Calculated properties

Q: What does MS-B86bl give for the (100) face of SrCuGa₂Al (I4̄m2, tetragonal) (6.3 Å slab)?
A: The work function is 3.36 eV.

Task: estimate the DFT-r2SCAN result for Ga substituting for Sn in K2NbSnO6 (Fm-3m) (1 in 4).
Answer: lattice constant a 8.051 Å, mean distance from the doped site to its 6 nearest neighbours 2.018 Å and change in volume per atom -1.186 %

Task: estimate the PBEsol+SOC result for a tellurium atom occupying a bromine lattice site (Te_{Br}) in Cs₂LiIrBr₆ (P3̄m1, trigonal) (sublattice concentration 1/18) (remark: doubtful: the moment doesn't fit the electron count, so bands are partly filled on this k-mesh).
Answer: net spin moment of the cell 0.565 μB, largest spin moment on one atom 0.144 μB and largest orbital moment on one atom, in size 0.128 μB

Q: What does BLYP give for the (100) face of CaRhGeSi₂ (I4mm, tetragonal) (8.3 Å slab) (remark: doubtful: it includes the strain energy of another functional's geometry)?
A: The surface energy is 0.55 J/m².

Q: What does DFT-r2SCAN give for Fe₂Co₅Si (Pbam, orthorhombic)?
A: The formation energy is -0.19 eV per atom.

Task: estimate the DFT-HSE06 result for MgHg₅SeTe₅ (P1, triclinic).
Answer: theoretical gap between filled and empty levels 0.193 eV

Q: What does WC give for a (111)-cut slab of Sr₂Rh (thickness ≈ 8 Å, Ca substituted for the outermost Sr)?
A: The work function is 2.65 eV.

Task: estimate the DFT-PBEsol result for Rb₄CdP₂ (R3̄m, rhombohedral).
Answer: bulk modulus 16 GPa

Q: What does DFT-r2SCAN give for Y2Pd3Pt3Si (P1)?
A: The volume is 17.6 Å³ per atom.

Task: estimate the DFT-PBEsol result for the (11-20) surface of CsScMnBr6 (P312) (10.2 Å film).
Answer: ionization potential 5.50 eV

Q: What does DFT-HSE06 give for the (001) face of CaPdIn₂ (Cmcm, orthorhombic) (11.6 Å slab)?
A: The density of states within about 0.2 eV of the Fermi level is 0.442 states/eV per atom.

Task: estimate the SG4 result for CaCoGa₄ (Pmma, orthorhombic).
Answer: density of states within about 0.4 eV of the Fermi level 0.348 states/eV per atom

Q: What does DFT-PBEsol give for Ba3EuH4Cl4 (I4mm)?
A: The theoretical band gap is 0.20 eV.

Task: estimate the DFT-HSE06 result for a neutral missing gallium atom (v_{Ga}) (next to 1 In, 2 Se and 1 Te) in a sheet of In₂GaTeSe₂ (36-atom simulation cell, with respect to the elemental phases) (remark: doubtful: it includes the strain energy of another functional's geometry).
Answer: formation energy 2.34 eV

Measurements on YScO3 (phase not stated) find a band gap of 5.8 eV (film, co-sputtered on Ge).
Q: What does DFT-HSE06 give for the (10-11) surface of YScO3 (R-3) (13.6 Å film)?
A: The theoretical band gap is 4.36 eV.

Task: estimate the revTPSS result for a neutral Cd vacancy in Mg2CdSn3O6 (Cm) (48-atom cell, from the pure elements) (remark: doubtful: it includes the strain energy of another functional's geometry).
Answer: formation energy 3.98 eV

Task: estimate the DFT-r2SCAN result for a neutral Cu vacancy in TiCuAl4 (I4/mmm) (24-atom cell).
Answer: density of states within about 0.4 eV of the Fermi level 0.759 states/eV per atom

Task: estimate the r2SCAN+rVV10 result for Hf2VS6 (R-3).
Answer: net magnetic moment 0.11 μB per atom

Q: What does DFT-r2SCAN give for an indium atom occupying a palladium lattice site (In_{Pd}) (next to 2 Pd, 6 Ru and 4 Ta) in Ta₂Ru₃Pd₃ (Pmmm, orthorhombic) (sublattice concentration 1/12)?
A: The lattice constant a is 3.937 Å, the lattice constant b is 4.036 Å, the lattice constant c is 7.518 Å, the mean distance from the doped site to its 12 nearest neighbours is 2.816 Å and the change in volume per atom is 1.129 %.

Q: What does DFT-r2SCAN give for Ti3V3C5N (P4/mmm)?
A: The density of states within about 0.4 eV of the Fermi level is 0.448 states/eV per atom, the spin polarisation near the Fermi level is 13.72 % and the largest spin moment on one atom is 0.663 μB.

Task: estimate the DFT-HSE06 result for the (100) face of Sc₄CS₃ (I4/mmm, tetragonal) (12.6 Å slab).
Answer: work function 2.58 eV

Q: What does r2SCAN+D3(BJ) give for an ultrathin sheet of NiV₂Se₆ (C2/m, monoclinic) (1-layer)?
A: The mean distance to the nearest neighbour is 2.389 Å, the height between the outermost atoms is 3.658 Å, the lattice constant a is 3.218 Å and the lattice constant b is 17.96 Å.

Task: estimate the DFT-PBEsol result for Mg6MnGa2 (P-62m) (remark: not the ground state).
Answer: transverse speed of sound in a polycrystal 2.993 km/s and elastic Debye temperature 370.3 K

Task: estimate the DFT-PBEsol result for a (10-10) film of Ti6CuTe2 (about 12 Å thick (on the ordered crystal's own axes)) (remark: doubtful: the cells may be in different spin or electronic states, so their differences needn't come from the stated change).
Answer: work function 3.76 eV

Task: estimate the DFT-HSE06 result for Ti3VTe6 (R-3) (remark: doubtful).
Answer: largest spin moment on one atom 2.517 μB

Task: estimate the DFT-r2SCAN result for ordered Mo₀.₇₅W₀.₂₅Rh₂ (Cm, monoclinic).
Answer: formation energy -0.25 eV per atom

Q: What does DFT-HSE06 give for the (10-10) surface of Tl3OAt (P63/mmc) (12.4 Å film)?
A: The theoretical band gap is 2.24 eV.

Task: estimate the rev-vdW-DF2 result for the (001) face of Mg₈AuAl₂ (Immm, orthorhombic) (7.1 Å slab) (remark: doubtful: it includes the strain energy of another functional's geometry).
Answer: surface energy 0.76 J/m²

Q: What does DFT (LDA) give for the (110) face of V₂WRh (P4/mmm, tetragonal) (4.3 Å slab)?
A: The work function is 4.51 eV.

Task: estimate the DFT-PBEsol result for the (100) surface of ε-Ag3Sn (Pmmn) (7.2 Å film) (remark: doubtful).
Answer: density of states within about 0.2 eV of the Fermi level 0.306 states/eV per atom

As measured, bulk CuAlBr4 (P-42c) has an optical gap of 4.39 eV (powder, diffuse reflectance onset).
Task: estimate the DFT-HSE06 result for the (101) surface of α-CuAlBr4 (P-42c) (15.0 Å film).
Answer: theoretical smallest direct gap 4.157 eV

Task: estimate the SCAN result for the (010) face of Pb₅CdS₆ (C2/m, monoclinic) (12.3 Å slab).
Answer: ionization potential 4.77 eV